Simulation summary

According to PBE, MgNiC (space group P6₂22, #180) has an atomic volume of 10.9 Å^3/atom.
At the rigid-ion Morse (force field) level, Mg₃Al₂O₆ (space group R3m, #160) (pressurized to 4 GPa) shows an atomic volume of 10.2 Å^3/atom.
In the lab, GeSe (Pnma) shows a volume of 22.57 Å³/atom (diffraction). At the PBEsol level, GeSe (space group F-43m, #216) shows an atomic volume of 30.2 Å^3/atom.
In experiments on BAs (F-43m), the volume is 13.63 Å³/atom (diffraction). At the LDA level, BAs (space group P-6m2, #187) shows an atomic volume of 17.6 Å^3/atom.
According to PET-OMAD-S (machine-learned potential), IrCu₂Al (space group R3m, #160) (pressurized to 5 GPa) has an atomic volume of 12.3 Å^3/atom.
According to SCAN, Sr₂TiNbO₆ (space group P4/mmm, #123) has an atomic volume of 12.6 Å^3/atom.
At the PBE+D3(BJ) level, TaNbS3Se (space group P3m1) shows an atomic volume of 19.4 Å^3/atom.
According to PBE, PbZnSSe (space group Pmm2, #25) has an atomic volume of 29.3 Å^3/atom.
According to rSCAN, Ag₂VNbO₆ (space group Fm-3m, #225) has an atomic volume of 11.6 Å^3/atom.
When TaC (Fm-3m) is measured, the volume is 11.04 Å³/atom (diffraction). At the PBE level, rock-salt TaC (space group Fm-3m, #225) shows an atomic volume of 11.1 Å^3/atom.
At the PBEsol level, Pb₂CGe (space group P3m1, #156) shows an atomic volume of 24.4 Å^3/atom.
According to MACE-MPA-0 (machine-learned potential), CdSc2O4 (space group Fd-3m) has an atomic volume of 13.3 Å^3/atom.
According to PBE+D3(BJ), AsTaF₈ (space group Cmmm, #65) has an atomic volume of 15.3 Å^3/atom.
At the PET-OMAD-S (machine-learned potential) level, WTiO₄ (space group Cmmm, #65) shows an atomic volume of 10.7 Å^3/atom.
At the rigid-ion Morse (force field) level, Ba2SnTiO6 (space group P4/mmm) (+1% uniaxial strain along [100]) shows an atomic volume of 13.5 Å^3/atom.
At the Tersoff (force field) level, GeSi5 (space group Imm2) (+3% uniaxial strain along [001]) shows an atomic volume of 20.6 Å^3/atom.
When unstrained CdSO4 (Pmn21) is measured, the volume is 12.12 Å³/atom (diffraction). At the r2SCAN level, α-CdSO₄ ((001) in-plane biaxial strain of +3%) shows an atomic volume of 12.7 Å^3/atom.
According to PBE, AgAlSeTe (space group Cc, #9) ((001) in-plane biaxial strain of -3.6%) has an atomic volume of 27.5 Å^3/atom.
At the PBE level, ZrNbMn (space group Imma) (+1.6% uniaxial strain along [001]) shows an atomic volume of 17.3 Å^3/atom.
According to PW91, Ti₂InC (space group P6₃/mmc, #194) (pressurized to 9 GPa) has an atomic volume of 14.3 Å^3/atom.
According to MEAM (force field), Co₉Cu₅ (space group P3m1, #156) ((0001) in-plane biaxial strain of -0.8%) has an atomic volume of 11.3 Å^3/atom.
At the GFN1-xTB (tight binding) level, ordered WS₀.₅Se₁.₅ (space group P2/m, #10) ((001) in-plane biaxial strain of -1%) shows an atomic volume of 18.0 Å^3/atom.
When Si (Fd-3m) is measured, the volume is 20.02 Å³/atom (298 K, diffraction). At the MACE-MPA-0 (machine-learned potential) level, diamond cubic Si (space group Fd-3m) shows an atomic volume of 20.4 Å^3/atom.
According to PET-MAD-S 1.6 (machine-learned potential), TaNbAsP (space group Imm2, #44) ((100) in-plane biaxial strain of -1.6%) has an atomic volume of 16.4 Å^3/atom.
At the PBEsol level, Ag₂CuSn (space group P3m1, #156) (pressurized to 2 GPa) shows an atomic volume of 17.2 Å^3/atom.
In the lab, unstrained SrRuO3 (Pnma) shows a volume of 12.08 Å³/atom (diffraction). According to PET-OMat-S (machine-learned potential), SrRuO₃ (space group I4/mcm, #140) (+3% uniaxial deformation along [001]) has an atomic volume of 12.5 Å^3/atom.
According to LDA, Al₄NAsSb₂ (space group R3m, #160) has an atomic volume of 22.0 Å^3/atom.
According to optB88-vdW, ScV₂N₂Br (space group P-6m2, #187) has an atomic volume of 13.2 Å^3/atom.
At the LDA level, Sc₂CN (space group P4/mmm, #123) shows an atomic volume of 11.5 Å^3/atom.
At the GFN1-xTB (tight binding) level, In₃GaN₃As (space group P3m1, #156) ((11-20) in-plane biaxial strain of +1%) shows an atomic volume of 18.1 Å^3/atom.
According to PBE, SrPbZr₂O₆ (space group I4mm, #107) has an atomic volume of 14.8 Å^3/atom.
At the PET-OMat-S (machine-learned potential) level, VPt2Si3 (space group Pmc21) shows an atomic volume of 14.5 Å^3/atom.